Simulation summary

compound, symmetry, method, volume per atom [A^3/atom], lab value
CrNi4Cu2Si, I4/mmm, GGA-PBE, 11.4, -
Sc₄Sr₃O₉, "R3, rhombohedral", GGA-PBE, 14.0, -
NiMn3O8, R-3m, r2SCAN+U, 10.7, -
Zr₂SiO₆, "C2/c, monoclinic", GGA-PBE, 12.2, -
FeMn₂NiSe₄, "I4̄, tetragonal", r²SCAN, 22.6, -
Tl₂PoSe₄, "C2/m, monoclinic", r2SCAN+rVV10, 29.8, -
BiSnCs, "Imm2, orthorhombic", r2SCAN+rVV10, 41.5, -
magnesium iodate (Mg(IO₃)₂), "P2₁, monoclinic", r²SCAN, 14.9, -
VPbTlS₄, "I222, orthorhombic", GGA-PBE, 31.9, -
PdPt2Ag, R-3m, r²SCAN, 15.6, -
PdCa₂H₄, "Imm2, orthorhombic", r²SCAN, 13.5, -
lithium magnesium borate (LiMgBO₃), "P6̄, hexagonal", r²SCAN, 9.4, -
PdKSbO₅, "C2/m, monoclinic", r2SCAN+rVV10, 15.6, -
lithium iron orthosilicate (Li₂FeSiO₄), "P4̄2c, tetragonal", r2SCAN+U, 10.1, Li2FeSiO4 (Pmn21): volume 10.44 Å³/atom (diffraction)
V₄O₅, "C2/m, monoclinic", r2SCAN+U, 10.1, -
AlTiSi, "Cmcm, orthorhombic", r²SCAN, 14.9, -
Ta₃LaO₉, "P4/mmm, tetragonal", r²SCAN, 14.2, Ta3LaO9 (Pnma): volume 12.11 Å³/atom (diffraction)
KScO2, R-3m, r2SCAN+rVV10, 13.5, -
Rb2CrHf2O6, C2/m, r²SCAN, 15.9, -
KV2F7, Imma, r2SCAN+U+rVV10, 14.6, -
GaFeSrO₄, "P2/m, monoclinic", r2SCAN+U+rVV10, 12.8, -
KRb₂Cs₂F₅, "P4₂/m, tetragonal", GGA-PBEsol, 23.2, -
Be₅Na₂As₄, "Cm, monoclinic", GGA-PBE, 16.7, -
cesium tin triiodide (CsSnI₃), "Pnma, orthorhombic", GGA-PBE, 47.3, "volume 43.59 Å³/atom (300 K, diffraction)"
AgLi₃Te₂, "Pn3̄m, cubic", r2SCAN+rVV10, 23.3, -
lanthanum sulfoiodide (LaSI), "Cmcm, orthorhombic", GGA-PBE, 46.5, -
Rh₂GdP₂, "P4/nmm, tetragonal", r²SCAN, 16.1, -
Mg4TiSiO8, P21/m, r2SCANh, 10.7, -
CaTa2O6, R3, r2SCANh, 13.1, CaTa2O6 (Pnma): volume 12.41 Å³/atom (diffraction)
In₂PdSe₄, "C2/m, monoclinic", r2SCAN+rVV10, 25.9, -
FeK₂Br₄, "P1̄, triclinic", r2SCAN+U, 34.2, -
Ba₅O₁₀H₂, "C2, monoclinic", r²SCAN, 15.8, -